Calculated properties

* MgScS₂I [No. 119], -1.5% (001) biaxial strain: r2SCAN calculated minimum direct energy gap 2.581 eV
* Pd₃Sn₂Sb₂ [No. 8]: PBEsol mean first-shell distance at the Pd site 2.814 Å
* MoSeTe [No. 187], -1% (0001) biaxial strain: rSCAN calculated band-gap energy 0.63 eV
* ordered InP₀.₂₅As₀.₅Sb₀.₂₅ [No. 8]: r2SCAN mean atomic volume 29.4 Å3/atom
* LaLuAl2O6 [I-42m], +2.4% biaxial strain in the (100) plane: PET-OMat-S (machine-learned potential) mean atomic volume 10.9 Å3/atom
* 1T-platinum diselenide, pressurized to 2 GPa: PBE+D3(BJ) mean atomic volume 19.2 Å3/atom [experimental value: PtSe2 (P-3m1) at ambient pressure: volume 20.18 Å³/atom (diffraction)]
* Zr₁₀V₃Si [No. 194]: PBE lattice parameter a 8.647 Å, c 8.932 Å
* SnZrO₃ [No. 221]: MACE-MPA-0 (machine-learned potential) G_VRH 58.06 GPa, E_Hill 155.3 GPa, single-crystal elastic constant C11 285.1 GPa, single-crystal elastic constant C12 95.64 GPa, single-crystal elastic constant C44 41.37 GPa, νH 0.337
* Pb₄HgSeTe₄ [No. 160]: PBE mh* (harmonic average over directions) 0.517 m₀
* Mg4GeSiO8 [F-43m], on the lattice of Mg4SnSiO8: MACE-MPA-0+D3(BJ) (machine-learned potential) G_VRH 92.44 GPa, E_Hill 224.1 GPa, single-crystal elastic constant C11 226.4 GPa, single-crystal elastic constant C12 81.54 GPa, single-crystal elastic constant C44 108.8 GPa, νH 0.212
* beryllium [No. 136]: PBEsol density of states N(E) averaged over approximately EF ± 0.2 eV 0.078 states/eV per atom, structural energy difference ΔE relative to the hcp phase 53.75 meV per atom
* InGa₄AlP₆ [No. 146]: PBEsol (remark: doubtful) direction-averaged optical dielectric constant 10.20, long-wavelength refractive index n∞ averaged over polarisation directions 3.194